First-principles data

HSE06+D3 gives C$_{9}$H$_{8}$ClNO$_{3}$ [No. 2] (at 6 GPa) a lattice constant a of 6.125 Å, a lattice constant b of 6.881 Å, a lattice constant c of 10.30 Å, a density of 1.920 g/cm³, a mean distance to the nearest neighbour of 1.161 Å and a shortest distance from N to its first shell of neighbours of 1.267 Å. When C9H8ClNO3 (P-1) is measured, a = 6.796, b = 7.386, c = 10.817 Å (single crystal, 120 K, single-crystal X-ray diffraction, on the paper's own axes).
r2SCAN meta-GGA gives K$_{2}$NbCl$_{2}$Br$_{4}$ [No. 12] (at 1.5 GPa) a lattice constant a of 11.91 Å, a lattice constant b of 7.258 Å, a lattice constant c of 7.398 Å, a density of 3.697 g/cm³, a mean distance to the nearest neighbour of 2.640 Å and a shortest distance from K to its first shell of neighbours of 3.170 Å.
r²SCAN+D3(BJ) predicts that C$_{11}$H$_{15}$AuCl$_{2}$N$_{2}$O$_{2}$ [No. 1] has a lattice constant a of 5.789 Å, a lattice constant b of 6.262 Å, a lattice constant c of 9.791 Å, a density of 2.422 g/cm³ and a mean distance to the nearest neighbour of 1.215 Å.
r2SCAN meta-GGA predicts that Hf$_{2}$NbAl [No. 63] (-3% uniaxial strain along [001]) has a lattice constant a of 6.453 Å, a lattice constant b of 9.976 Å, a lattice constant c of 4.742 Å, a density of 10.38 g/cm³, a mean distance to the nearest neighbour of 2.898 Å and a shortest distance from Hf to its first shell of neighbours of 2.887 Å.
r2SCAN meta-GGA gives Sc$_{2}$TaNbO$_{8}$ [No. 30] a lattice constant a of 5.028 Å, a lattice constant b of 4.534 Å, a lattice constant c of 12.20 Å, a density of 5.874 g/cm³, a mean distance to the nearest neighbour of 1.967 Å and a shortest distance from O to its first shell of neighbours of 1.891 Å.
HSE06 hybrid DFT predicts that CdGa$_{4}$Sb$_{4}$Se [No. 160] has a lattice constant a of 4.337 Å, a lattice constant c of 53.25 Å, a density of 5.498 g/cm³, a mean distance to the nearest neighbour of 2.617 Å, a shortest distance from Ga to its first shell of neighbours of 2.447 Å and a longest distance from Ga to its first shell of neighbours of 2.667 Å.
r2SCAN meta-GGA gives AgTi$_{7}$ [No. 225] a lattice constant a of 8.206 Å, a density of 5.325 g/cm³ and a mean distance to the nearest neighbour of 2.901 Å.
r²SCAN+rVV10 gives Sn5SiC4 [R3m] (at 2 GPa) a lattice constant a of 3.097 Å, a lattice constant c of 60.24 Å, a density of 6.666 g/cm³, a mean distance to the nearest neighbour of 2.197 Å, a shortest distance from C to its first shell of neighbours of 1.502 Å and a longest distance from C to its first shell of neighbours of 1.867 Å.
r2SCAN meta-GGA predicts that BaAl$_{2}$ZrO$_{6}$ [No. 123] (at 20 GPa) has a lattice constant a of 3.648 Å, a lattice constant c of 7.254 Å, a density of 6.512 g/cm³, a mean distance to the nearest neighbour of 1.950 Å, a shortest distance from Zr to its first shell of neighbours of 2.399 Å and a longest distance from Zr to its first shell of neighbours of 2.579 Å.
r2SCAN meta-GGA gives Hf$_{2}$ZrTiSi$_{4}$ [No. 6] a lattice constant a of 5.200 Å, a lattice constant b of 3.742 Å, a lattice constant c of 6.822 Å, a density of 7.612 g/cm³, a mean distance to the nearest neighbour of 2.556 Å and a β of the conventional cell of 90.56 °.
HSE06 hybrid DFT predicts that Ba$_{4}$SnF$_{10}$ [No. 87] has a lattice constant a of 9.694 Å, a lattice constant c of 6.136 Å, a density of 4.942 g/cm³ and a mean distance to the nearest neighbour of 2.613 Å.
HSE06+D3 predicts that TeSO4 [C2/c] (at 8 GPa) has a lattice constant a of 6.982 Å, a lattice constant b of 10.58 Å, a lattice constant c of 5.022 Å, a density of 4.409 g/cm³, a mean distance to the nearest neighbour of 1.674 Å and a shortest distance from S to its first shell of neighbours of 1.443 Å.
r2SCAN meta-GGA gives Ti$_{4}$Mo [No. 87] a lattice constant a of 7.247 Å, a lattice constant c of 3.205 Å, a density of 5.670 g/cm³, a mean distance to the nearest neighbour of 2.664 Å, a shortest distance from Mo to its first shell of neighbours of 2.664 Å and a longest distance from Mo to its first shell of neighbours of 2.664 Å.
r2SCAN meta-GGA gives ZrTiPd2Cu2Al2 [P-4m2] (+2.25% uniaxial strain along [001]) a lattice constant a of 4.330 Å, a lattice constant c of 6.442 Å, a density of 7.329 g/cm³, a mean distance to the nearest neighbour of 2.664 Å, a shortest distance from Al to its first shell of neighbours of 2.629 Å and a longest distance from Al to its first shell of neighbours of 3.221 Å.
DFT (PBEsol) predicts that Zr$_{3}$ZnIn$_{2}$ [No. 123] has a lattice constant a of 3.084 Å, a lattice constant c of 12.66 Å, a density of 7.839 g/cm³ and a mean distance to the nearest neighbour of 2.978 Å.
r2SCAN meta-GGA predicts that MoMn3Te4 [P-43m] (remark: doubtful) has a lattice constant a of 6.179 Å, a density of 5.429 g/cm³ and a mean distance to the nearest neighbour of 2.700 Å.
r2SCAN meta-GGA gives InGa$_{6}$As$_{5}$Bi$_{2}$ [No. 44] (+0.75% biaxial strain in the (001) plane) a lattice constant a of 4.191 Å, a lattice constant b of 4.222 Å, a lattice constant c of 41.45 Å, a density of 6.003 g/cm³, a mean distance to the nearest neighbour of 2.548 Å and a shortest distance from As to its first shell of neighbours of 2.497 Å.
r2SCAN meta-GGA gives Ag$_{3}$AuIn$_{8}$ [No. 89] a lattice constant a of 6.814 Å, a lattice constant c of 5.795 Å, a density of 8.882 g/cm³ and a mean distance to the nearest neighbour of 2.927 Å.
r2SCAN meta-GGA gives In$_{2}$BSbAs$_{2}$ [No. 44] a lattice constant a of 4.038 Å, a lattice constant b of 4.072 Å, a lattice constant c of 18.22 Å, a density of 5.676 g/cm³, a mean distance to the nearest neighbour of 2.460 Å and a shortest distance from As to its first shell of neighbours of 2.300 Å.
r2SCAN meta-GGA predicts that PbAg$_{2}$GeO$_{4}$ [No. 23] (at 8 GPa) has a lattice constant a of 5.793 Å, a lattice constant b of 5.936 Å, a lattice constant c of 6.416 Å, a density of 8.423 g/cm³, a mean distance to the nearest neighbour of 1.984 Å and a shortest distance from Ag to its first shell of neighbours of 2.229 Å.
r2SCAN meta-GGA predicts that RuZr$_{5}$N$_{5}$ [No. 12] (+1.5% uniaxial strain along [100]) has a lattice constant a of 10.21 Å, a lattice constant b of 4.581 Å, a lattice constant c of 6.406 Å, a density of 7.363 g/cm³, a mean distance to the nearest neighbour of 2.218 Å and a shortest distance from Ru to its first shell of neighbours of 2.260 Å.
r2SCAN meta-GGA predicts that HfTi$_{4}$N$_{5}$ [No. 71] (+0.5% uniaxial strain along [010]) has a lattice constant a of 3.043 Å, a lattice constant b of 4.330 Å, a lattice constant c of 15.21 Å, a density of 7.293 g/cm³, a mean distance to the nearest neighbour of 2.129 Å and a shortest distance from Ti to its first shell of neighbours of 2.109 Å.
HSE06 hybrid DFT gives In$_{2}$GaBNP$_{3}$ [No. 1] a lattice constant a of 5.275 Å, a lattice constant b of 5.292 Å, a lattice constant c of 6.124 Å, a density of 4.965 g/cm³, a mean distance to the nearest neighbour of 1.960 Å and a shortest distance from In to its first shell of neighbours of 2.211 Å.
r2SCAN meta-GGA predicts that AgCu$_{2}$Cl$_{4}$ [No. 111] has a lattice constant a of 5.229 Å, a lattice constant c of 5.988 Å, a density of 3.822 g/cm³, a mean distance to the nearest neighbour of 2.321 Å, a shortest distance from Cl to its first shell of neighbours of 2.282 Å and a longest distance from Cl to its first shell of neighbours of 2.552 Å.
DFT (PBEsol) gives Fe$_{2}$WCSn [No. 123] (+2% biaxial strain in the (001) plane) a lattice constant a of 4.007 Å, a lattice constant c of 4.073 Å, a density of 10.83 g/cm³, a mean distance to the nearest neighbour of 2.176 Å, a shortest distance from C to its first shell of neighbours of 2.003 Å and a longest distance from C to its first shell of neighbours of 2.036 Å.
HSE06 hybrid DFT predicts that monoclinic BaBiO3 [C2/m] has a lattice constant a of 10.60 Å, a lattice constant b of 6.137 Å, a lattice constant c of 6.182 Å, a density of 7.973 g/cm³, a mean distance to the nearest neighbour of 2.244 Å and a β of the conventional cell of 125.3 °. When BaBiO3 (C2/m) is measured, a = 4.354 Å (perovskite, pseudo-cubic cell parameter of monoclinic crystal, powder x-ray diffraction, on the paper's own axes). When BaBiO3 (orthorhombic) is measured, the density is 7.88 g/cm³.
r2SCAN meta-GGA gives In$_{5}$PAs$_{4}$ [No. 44] a lattice constant a of 4.293 Å, a lattice constant b of 21.46 Å, a lattice constant c of 6.063 Å, a density of 5.380 g/cm³, a mean distance to the nearest neighbour of 2.611 Å and a shortest distance from P to its first shell of neighbours of 2.566 Å.
DFT (PBEsol) gives manganese(III) sulfide [No. 167] (-0.5% biaxial strain in the (0001) plane) a lattice constant a of 5.655 Å, a lattice constant c of 15.60 Å, a density of 4.752 g/cm³, a mean distance to the nearest neighbour of 2.265 Å, a shortest distance from Mn to its first shell of neighbours of 2.265 Å and a longest distance from Mn to its first shell of neighbours of 2.301 Å.
HSE06 hybrid DFT predicts that Ca$_{2}$MoO$_{5}$ [No. 5] has a lattice constant a of 10.49 Å, a lattice constant b of 4.356 Å, a lattice constant c of 6.442 Å, a density of 3.504 g/cm³, a mean distance to the nearest neighbour of 1.944 Å and a β of the conventional cell of 124.4 °.
DFT (PBEsol) gives cobalt [No. 213] a lattice constant a of 5.963 Å, a density of 9.231 g/cm³, a mean distance to the nearest neighbour of 2.340 Å, a shortest distance from Co to its first shell of neighbours of 2.259 Å and a longest distance from Co to its first shell of neighbours of 2.572 Å. Experiment gives Co (P4132) a = 6.097 Å (ε (β-Mn type)). Experiment gives Co (P63/mmc) a density of 8.7 g/cm³ (293 K).
r2SCAN meta-GGA gives Ba$_{2}$Cu$_{2}$BiAs [No. 187] (at 0.5 GPa) a lattice constant a of 9.035 Å, a lattice constant c of 9.405 Å, a density of 6.850 g/cm³, a mean distance to the nearest neighbour of 2.832 Å, a shortest distance from Cu to its first shell of neighbours of 2.426 Å and a longest distance from Cu to its first shell of neighbours of 2.761 Å.
r2SCAN meta-GGA gives Ga$_{2}$Al$_{3}$As$_{4}$Sb [No. 44] a lattice constant a of 4.087 Å, a lattice constant b of 4.087 Å, a lattice constant c of 28.80 Å, a density of 4.433 g/cm³ and a mean distance to the nearest neighbour of 2.485 Å.